Simulation summary

When cubic La3Li (Pm-3m) is calculated with PBE, the atomic volume is 33.5 Å³ per atom.
When rhombohedral Lu2CCl2 (R-3m) is calculated with optB86b-vdW, the atomic volume is 20.1 Å³ per atom.
We ran r2SCAN on LaLuSe2S (P21/m) and found that its atomic volume is 26.1 Å³ per atom.
We ran r2SCAN on Na5GdMo4O16 (I41/a) and found that its atomic volume is 14.3 Å³ per atom.
We ran r²SCAN+rVV10 on tetragonal Th2Ge2As (I4/mmm) and found that its atomic volume is 25.2 Å³ per atom.
When tetragonal lithium selenate (Li2SeO4) (I-42d) is calculated with r2SCAN, the atomic volume is 11.6 Å³ per atom. In experiments on Li2SeO4 (R-3), the volume is 12.41 Å³/atom (diffraction).
We ran r²SCAN+rVV10 on tetragonal La3SbAs2 (P4/nmm) and found that its atomic volume is 31.2 Å³ per atom.
When orthorhombic AlZn3KS5 (Pmn2_1) (no spin) is calculated with r²SCAN+rVV10, the atomic volume is 21.3 Å³ per atom.
We ran r2SCAN on BiHfF7 (P21) and found that its atomic volume is 16.3 Å³ per atom.
We ran r2SCAN on tetragonal Cu2LaSrBaO6 (I4mm) (no spin) and found that its atomic volume is 13.9 Å³ per atom.
When orthorhombic Ir3Ni2La5 (Immm) is calculated with r²SCAN+rVV10, the atomic volume is 24.0 Å³ per atom.
We ran r2SCAN on orthorhombic ThCaGe3 (Pmmn) and found that its atomic volume is 23.8 Å³ per atom.
When TlPO3 (P21/c) is calculated with r2SCAN, the atomic volume is 16.4 Å³ per atom.
We ran r2SCAN on monoclinic AlRh2Y2 (C2/c) and found that its atomic volume is 20.2 Å³ per atom.
We ran r²SCAN+D4 on orthorhombic Ir2ZrThSb2 (Pmn2_1) and found that its atomic volume is 23.1 Å³ per atom.
When EuCd2As2 (P-3m1) is calculated with r²SCAN+rVV10, the atomic volume is 24.6 Å³ per atom.